compound  space group  system  functional  remark  result  lab value
L12 CoNi3  Pm-3m  -  DFT (r2SCAN)  -  theoretical density 9.20 g/cc; E<sub>coh</sub> 4.66 eV per atom; density of states at the Fermi level 1.114 per eV per atom  -
grattarolaite (Fe<sub>3</sub>O<sub>3</sub>(PO<sub>4</sub>))  -  -  DFT (PBE)  -  net magnetic moment μ 0.00 μ_B/atom  -
GeSbO<sub>3</sub>Br  R3m  -  hybrid DFT (HSE06)  -  computed minimum direct band gap 5.41 eV  -
MgRh2Pb  Fm-3m  -  DFT (r2SCAN)  -  formation energy -0.36 eV per atom  -
GdNi<sub>4</sub>As<sub>2</sub>  P4<sub>2</sub>/mnm  -  DFT (r2SCAN)  -  atomic volume 14.0 Å^3/atom  -
YBiF6  P-6  -  DFT (r2SCAN)  -  formation energy -3.52 eV per atom  -
murdochite-type Ni6MnO8  Fm-3m  -  PBEsol+DMFT at 600 K  -  proportion of states on the magnetic ions at that gap's poorer edge 9 %  -
BaHfN<sub>2</sub>  P4/nmm  -  hybrid DFT (HSE06)  -  computed energy band gap 2.27 eV  band gap 2.17 eV (polycrystal, optical absorption edge)
tetragonal BiOI  P4/nmm  -  HSE06+D3  -  computed energy band gap 2.43 eV  band gap 1.73 eV
CuHgSeCl  Pbam  -  r²SCAN+rVV10  -  formation energy -0.47 eV per atom  -
TlGeBr3  Pna21  -  r²SCAN+rVV10  -  atomic volume 31.9 Å^3/atom  -
MgBe<sub>2</sub>O<sub>3</sub>  Cc  -  hybrid DFT (HSE06)  -  atomic volume 8.2 Å^3/atom  -
LiNbB<sub>3</sub>H  Imma  spin-paired calculation  DFT (r2SCAN)  -  theoretical density 3.96 g/cc; E<sub>coh</sub> 5.38 eV per atom; density of states at the Fermi level 0.09 per eV per atom  -
NiCoSe4  P21/c  -  DFT (r2SCAN)  -  theoretical density 6.80 g/cc; density of states at the Fermi level 0.35 per eV per atom  -
W<sub>3</sub>ReB<sub>4</sub>  Pmm2  -  DFT (r2SCAN)  -  atomic volume 10.3 Å^3/atom  -
Mg<sub>5</sub>I<sub>2</sub>O<sub>12</sub>  R-3  -  hybrid DFT (HSE06)  -  computed energy band gap 4.03 eV  -
KMn<sub>4</sub>AsS<sub>3</sub>  I4mm  -  DFT (r2SCAN)  -  computed energy band gap 0.00 eV  -
TmPtTl  P-62m  -  DFT (PBE)  4f levels left out  computed energy band gap 0.00 eV  -
CsLiCd<sub>2</sub>Te<sub>3</sub>  Pmm2  -  DFT (r2SCAN)  -  atomic volume 35.1 Å^3/atom  -
MnSnCl<sub>4</sub>  Fdd2  -  a study of an altermagnet's splitting in HSE06 (with r²SCAN+U+rVV10's k-mesh correction)  -  HSE06-calculated average altermagnetic (AM) splitting of opposite-spin bands 0.030 eV  -
LaVRu4Ge3  I4mm  -  DFT (r2SCAN)  -  K<sub>0</sub> 166 GPa  -
NaCrF3  Pnma  -  DFT (r2SCAN)  -  maximum local magnetic moment 3.07 Bohr magnetons; μ_0M_s 0.00 T; ferromagnetic stabilization energy relative to the lowest competing magnetic order -4 meV per magnetic atom  -
Ni<sub>3</sub>Fe<sub>2</sub>GeO<sub>8</sub>  R-3m  -  DFT (r2SCAN)  -  maximum local magnetic moment 3.55 Bohr magnetons; μ_0M_s 0.33 T; ferromagnetic stabilization energy relative to the lowest competing magnetic order -195 meV per magnetic atom  -
Ba<sub>2</sub>BiFeO<sub>6</sub>  Fm-3m  -  r²SCAN+U  -  net magnetic moment μ 0.00 μ_B/atom  -
Co2CeP2  I4/mmm  -  DFT (r2SCAN)  -  computed energy band gap 0.00 eV  -
BeAl<sub>2</sub>GeO<sub>6</sub>  P2<sub>1</sub>  -  DFT (r2SCAN)  -  atomic volume 8.6 Å^3/atom  -
KIn<sub>2</sub>Bi<sub>3</sub>  P-42<sub>1</sub>m  -  DFT (r2SCAN)  -  atomic volume 34.0 Å^3/atom  -
Rb<sub>2</sub>(N<sub>3</sub>)I  P4/mbm  -  r²SCAN+rVV10  -  atomic volume 25.5 Å^3/atom  -
Sb3(C2O4)2Cl5  P1  -  r²SCAN+D4  -  atomic volume 19.0 Å^3/atom  -
MnGe4Te5  Pmn21  -  DFT (r2SCAN)  -  net magnetic moment μ 0.00 μ_B/atom  -
ZrCrB<sub>4</sub>  P6/mmm  -  DFT (r2SCAN)  -  atomic volume 9.0 Å^3/atom  -
CsBr2F  P-6m2  -  r²SCAN+rVV10  -  computed energy band gap 2.43 eV  -